Calculated properties

Q: What does mBJ give for AgCuHgGeS4 in I-4?
A: The calculated band gap is 0.64 eV.

Task: estimate the DFT-PBEsol result for In2TeS in Pmn21 (+2% uniaxial strain along [001], other dimensions held) (remark: doubtful: it relaxed to a cell whose proportions differ from the given one's by over 8%).
Answer: calculated band gap 0.49 eV

Task: estimate the DFT (LDA) result for the strontium lanthanum hafnium oxide SrLa2HfO6 in R-3.
Answer: calculated band gap 3.87 eV

Q: What does HISS+SOC give for AlGa3TeSe2S in Pm?
A: The calculated band gap is 1.82 eV.

Task: estimate the PBEsol+DMFT result for the manganese ruthenium silicide Mn2RuSi in Pmmm.
Answer: calculated band gap 0.00 eV

Q: What does DFT-PBEsol give for the hafnium zirconium nickel sulfide HfZrNiS4 in Cm (+2% biaxial strain in the (001) plane, other dimensions held) (remark: doubtful: the gap is so narrow that the bands may be crossed or inverted)?
A: The calculated band gap is 0.06 eV.

Task: estimate the DFT-HSE06 result for the barium strontium oxide Ba3Sr4O7 in Immm (-3.6% uniaxial strain along [001]).
Answer: calculated band gap 3.83 eV

Q: What does vdW-DF-cx give for the Y-Ir-In compound YIr4In in F-43m (on the lattice of YNi4In)?
A: The calculated band gap is 0.00 eV.

Task: estimate the HISS result for the mercury gallium bismuth telluride HgGa4Bi4Te in R3m.
Answer: calculated band gap 0.00 eV

Q: What does WC give for the Nb-V-Cu-Au compound Nb2VCuAu in I4mm?
A: The calculated band gap is 0.00 eV.

Task: estimate the DFT-PBEsol result for the Gd-Pd-Zn-Al compound GdPdZn2Al in Imm2.
Answer: calculated band gap 0.00 eV

Task: estimate the DFT-HSE06 result for BaMgPF in P4/nmm.
Answer: calculated band gap 2.47 eV

Q: What does DFT (LDA) give for B4 MgSe?
A: The calculated band gap is 2.32 eV.
Experiment gives MgSe (zinc blende, F-43m) a band gap of 4.05 eV (300 K).

Q: What does HSE06+D3(BJ) give for P2Se in P21/m?
A: The calculated band gap is 0.66 eV.

Task: estimate the DFT-PBEsol result for the Au-Ga compound AuGa in P63/mmc (on the lattice of AuSn).
Answer: calculated band gap 0.00 eV
When unstrained AuGa (B31) is measured, the band gap is 0 eV (a metal, no gap).

Task: estimate the DFT-PBEsol result for the tin silicide Sn3Si11 in I-4m2.
Answer: calculated band gap 0.00 eV

Task: estimate the HSE12 result for GaAl2BP4 in R3m (on the lattice of GaAl2BAs4).
Answer: calculated band gap 1.66 eV

Task: estimate the HSE12s result for the titanium niobium nitride TiNb2N in P4/nmm.
Answer: calculated band gap 0.00 eV

Task: estimate the mBEEF result for MgScIrNi in F-43m (on the lattice of MgScIrRh).
Answer: calculated band gap 0.00 eV

Q: What does SCAN give for the Li-Ta-Ir-In compound LiTaIrIn in F-43m?
A: The calculated band gap is 1.26 eV.

Q: What does rev-vdW-DF2 give for the hafnium zirconium niobium telluride HfZrNbTe6 in P3m1?
A: The calculated band gap is 0.00 eV.

Q: What does AM05 give for L12 CrNi3 (+2% uniaxial strain along [001], other dimensions held)?
A: The calculated band gap is 0.00 eV.

Q: What does r2SCAN+D3(BJ) give for 1T-TiSe2 in P-3m1 (+3% shear strain between [1-100] and [0001])?
A: The calculated band gap is 0.00 eV.
In the lab, unstrained TiSe2 (1T, normal state (1x1x1), P-3m1) shows a band gap of 0.08 eV (300 K, ARPES).

Q: What does DD-r2SCANH give for Cu2ZnSiS2Te2 in C2 (+1.5% biaxial strain in the (001) plane, other dimensions held)?
A: The calculated band gap is 1.73 eV.

Task: estimate the DFT-HSE06 result for the potassium lanthanum sulfide KLaS2 in P63/mmc.
Answer: calculated band gap 3.49 eV
When KLaS2 (R-3m) is measured, the optical gap is 3.82 eV (at room temperature, from the photoluminescence excitation spectrum, on a lightly Eu-doped single crystal).

Task: estimate the HISS result for the magnesium yttrium gallium silicide Mg2Y6Ga3Si in I4mm (-0.8% biaxial strain in the (001) plane).
Answer: calculated band gap 0.00 eV

Task: estimate the DFT-r2SCAN result for RbMgBi in P4/nmm (-0.75% biaxial strain in the (110) plane).
Answer: calculated band gap 0.87 eV

Task: estimate the DFT-r2SCAN result for Ba4Si2Se7S in Pm.
Answer: calculated band gap 2.88 eV

Task: estimate the DFT-HSE06 result for the hafnium zirconium oxide Hf3ZrO8 in I-42m.
Answer: calculated band gap 6.15 eV

Q: What does DFT (LDA) give for Mo6B3C in Amm2?
A: The calculated band gap is 0.00 eV.

Q: What does revTPSS give for GaAl2B2N5 in Imm2?
A: The calculated band gap is 2.66 eV.

Task: estimate the DFT-r2SCAN result for CdZn3Se2Te2 in R3m (+2.25% uniaxial strain along [11-20]).
Answer: calculated band gap 0.40 eV